First-principles data

V4GeSiN2 in P-6m2, neutral vacancy on the vanadium sublattice (site 2 of 2), 32-site supercell | HISS (remark: doubtful: the cells may be in different spin or electronic states, so their differences needn't come from the stated change) | density of states within about 0.4 eV of the Fermi energy: 0.446 states/eV per atom
(1 1 0) ZnCoTi2 surface in P4/mmm, 10.6 Å thick layer | SOGGA | magnetic moment: 0.16 Bohr magnetons per atom
SnPbSr2O6 in P2_1/c | PBEsol+D3(BJ) | effective mass of electrons: 0.52 m₀
Ni2Mo in I4/mmm | PBEsol | E_f: -0.03 eV per atom
V6GeSb in Pm-3, neutral N in an interstitial position, pure-element reservoirs, 32-atom supercell | HSE06 (remark: doubtful: it includes the strain energy of another functional's geometry) | formation energy E_f: -0.28 eV
KF in Pm-3m, Cl substituting for F, 1 in 16 | SevenNet-0 (machine-learned potential) | substitution energy: 1.79 eV
Y3GeC in Cmcm | r²SCAN+SOC | E_f: -0.72 eV per atom
AgAlS2 (silver aluminum sulfide) in P3m1 | optB86b-vdW | V/N: 18.3 Å^3/atom [experiment: volume 18.14 Å³/atom (diffraction)]
Cu2FeSnS4 (CFTS) in P-42m, neutral Sn self-interstitial, 32-site supercell | PBEsol+DMFT | max. long-lived d moment (PM state): 3.144 μB | max. instantaneous d moment: 3.243 μB
AlW5N6 in P3m1 | r2SCAN | density of states within about 0.4 eV of the Fermi energy: 0.536 states/eV per atom
Ga2ZnRh4Mg in P4/mmm, neutral vacancy on the Ga sublattice (site 2 of 2), pure-element reservoirs, 32-atom supercell | PET-MAD-S 1.6 (machine-learned potential) | formation energy E_f: 3.98 eV
(1 0 0) PdBaO3 surface in C2/m, 4.9 Å thick layer | HISS | computed band gap Eg: 3.73 eV
NiCo2O4 in I41/amd, Au substituting for Ni, 1 in 4 | PBEsol | substitution energy: 2.64 eV
(1 0 0) Mn2YSi2 surface in I4/mmm, 3.8 Å thick layer | TM | density of states within about 0.2 eV of the Fermi energy: 0.734 states/eV per atom | maximum atom-resolved spin moment: 2.775 μB
(1 0 0) Cu2Ni5Ti surface in I4/mmm, 9.0 Å thick layer | v2-sregTM | density of states within about 0.2 eV of the Fermi energy: 0.797 states/eV per atom
Pd5Hf3 in P4/mmm | WC (remark: doubtful: it includes the strain energy of another functional's geometry) | E_f: -0.81 eV per atom
Al2ZnY3 in P4/mmm, Ni-for-Al substitution, substituted fraction x = 1/8 | HSE06 | density of states within about 0.4 eV of the Fermi energy: 0.462 states/eV per atom
Sn3Ge8Si in P3m1, As substituting for Si, 1 in 4 | PBEsol+D3(BJ) (remark: doubtful: the moment doesn't fit the electron count, so bands are partly filled on this k-mesh) | net μ_spin per cell: 0.723 μB | maximum atom-resolved spin moment: 0.044 μB
(11-20) ReZnF6 surface in R-3, 7.8 Å thick layer | PBEsol | surface energy σ: 0.64 J m-2
(1 1 0) GaPdCaSr surface in Amm2, 10.7 Å thick layer | r2SCAN | density of states within about 0.2 eV of the Fermi energy: 0.643 states/eV per atom
(1 0 1) Al5Co3Ru2 surface in P4/mmm, 11.3 Å thick layer | mTASK | computed band gap Eg: 0.00 eV
ordered Hf0.75Ti0.25S2 in P2, Sn-for-Hf substitution (site 2 of 3), substituted fraction x = 1/6 | MS0 (remark: doubtful: it includes the strain energy of another functional's geometry) | substitution energy: 4.01 eV
Co9Ir in P-6m2, Pd-for-Co substitution (site 1 of 5), 11.1% Pd substitution | optB88-vdW | density of states within about 0.4 eV of the Fermi energy: 1.103 states/eV per atom | spin polarization near the Fermi level: -30.95 % | net μ_spin per cell: 12.87 μB | maximum atom-resolved spin moment: 1.691 μB
Ta3Mo5 in Cmmm, neutral Mo-on-Ta antisite (site 2 of 2), 32-atom cell, Mo-rich | vdW-DF2 (remark: doubtful: it includes the strain energy of another functional's geometry) | formation energy E_f: -0.15 eV